## SrGeSb [Cmcm]
r2SCAN meta-GGA results
heat of formation: -0.60 eV/atom

## NiTa4Te4 [P4/mcc]
r2SCAN+rVV10 results
main component V$_{zz}$ of the tantalum EFG tensor: 16.57 10²¹ V/m²
η$_Q$(Ta): 0.86
frequency of the uppermost line in the ¹⁸¹Ta NQR spectrum: 250.5 MHz
magnitude of eQV_zz/h for ¹⁸¹Ta: 1270.0 MHz

## SrBaSbO$_4$ [P1]
r2SCAN+rVV10 with independent particles and HSE06's gap, at long wavelengths results
static birefringence Δn (IPA): 0.095
index of refraction n(λ → ∞) at the independent-particle level: 2.08

## TiHf$_3$C$_2$Cl$_4$ [P3m1]
r2SCAN+rVV10 results
width of the hyperbolic energy window: 1.05 eV
chroma C*: 27
CIELAB lightness: 66
a* (redness/greenness): 12
b* (yellowness/blueness): 24
smallest eigenvalue of the plasma frequency tensor: 0.15 eV

## BaPbF$_6$ (barium hexafluoroplumbate(IV)) [R-3]
r2SCAN+rVV10 results
ρ: 6.52 g/cc
formation energy with respect to competing phases: -24 meV atom⁻¹
cohesive energy: 4.34 eV/atom

## oldhamite (calcium monosulfide)
PBEsol, at 300 K with vibrations results
finite-temperature volume V at 300 K (DFT-PBEsol, vibrations included): 22.67 Å3/atom
measured: volume = 23.03 Å³/atom (diffraction)

## Au$_2$NaK$_3$As$_2$ [P2$_1$/m]
r2SCAN+rVV10 results
cell volume per atom: 27.1 Å3/atom

## GaIn$_2$AsTe$_3$ [Pmm2]
HSE06 hybrid DFT results
heat of formation: -0.39 eV/atom

## Os2PtBe [P4mm]
r2SCAN meta-GGA results
absorption length at 30.4 nm (TDDFT): 16.4 nm
absorption length at 58.4 nm (TDDFT): 4.5 nm
reflectance at a wavelength of 30.4 nm from time-dependent density functional theory: 1.7 %
reflectance at a wavelength of 58.4 nm from time-dependent density functional theory: 29.6 %

## Cd$_2$LaSbO$_6$ [R3]
HSE06 hybrid DFT results
formation energy with respect to competing phases: 49 meV atom⁻¹

## LuTlLi$_2$O$_4$ [P2$_1$/m]
r2SCAN meta-GGA results
cell volume per atom: 12.0 Å3/atom

## TlGeBr$_2$Cl [Cm]
PBE0 results
heat of formation: -0.82 eV/atom

## Al$_2$TeO$_6$ [P4$_2$/mnm]
HSE06 hybrid DFT results
theoretical E$_{gap}$: 4.24 eV

## LiNiSb [P-3m1]
GGA-PBEsol results
heat of formation: -0.36 eV/atom

## CsAcGeTe4 [P21]
r2SCAN+rVV10, at 0 K, by one route results
spontaneous polarisation: 7.1 μC cm⁻²

## TlCl (thallium monochloride) [Fm-3m]
r2SCAN meta-GGA results
cell volume per atom: 33.3 Å3/atom
measured: TlCl (Pm-3m): volume = 29.68 Å³/atom (diffraction)

## Al3BS6 [P1]
time-dependent LDA results
main peak position of the TDDFT energy-loss function: 19.1 eV

## AgCrS$_2$ (silver chromium disulfide) [R3m]
r2SCAN meta-GGA results
DOS effective mass of electrons m$_{de}$: 2.50 m_0
smallest principal value of the conduction-band effective mass tensor: 0.62 m_0
electron effective mass in the heaviest direction: 0.98 m_0
vertical energy gap from the conduction band edge to the next band up: 0.64 eV
hole density-of-states effective mass: 2.88 m_0
m$_h$* along the lightest direction: 1.51 m_0

## double perovskite TaNdSr$_2$O$_6$
r2SCAN meta-GGA results
cell volume per atom: 14.8 Å3/atom
measured: volume = 14.67 Å³/atom (diffraction)

## GaBr$_2$O$_6$Cl [P1], gap: HSE06, wavelength: 589, thickness: 500
r2SCAN with independent particles and HSE06's gap, at 589 nm results
n at 589 nm (for ħω < direct E$_g$): 1.79
birefringence at 589 nm (if below the direct band gap): 0.433

## RhSrH$_3$ [Pm-3m]
anisotropic Eliashberg theory in r2SCAN results
anisotropic Eliashberg T$_c$ (r2SCAN): 0.0 K

## Li4MoO5 [I4]
r2SCAN+rVV10 results
ρ: 3.88 g/cc
formation energy with respect to competing phases: 21 meV atom⁻¹
cohesive energy: 4.97 eV/atom

## HfCuSn [F-43m]
r2SCAN meta-GGA results
ρ: 10.24 g/cc
cohesive energy: 4.72 eV/atom
DOS at E$_F$: 0.473 per eV per atom

## LiTcO4 [Fd-3m]
r2SCAN meta-GGA results
electronic dielectric constant: 2.88
min. optical phonon freq.: 95 1/cm
frequency of the highest optical mode at the Γ point (LO–TO splitting included): 993 1/cm
width of the negative-permittivity region between 770 and 1250 cm⁻¹: 62 1/cm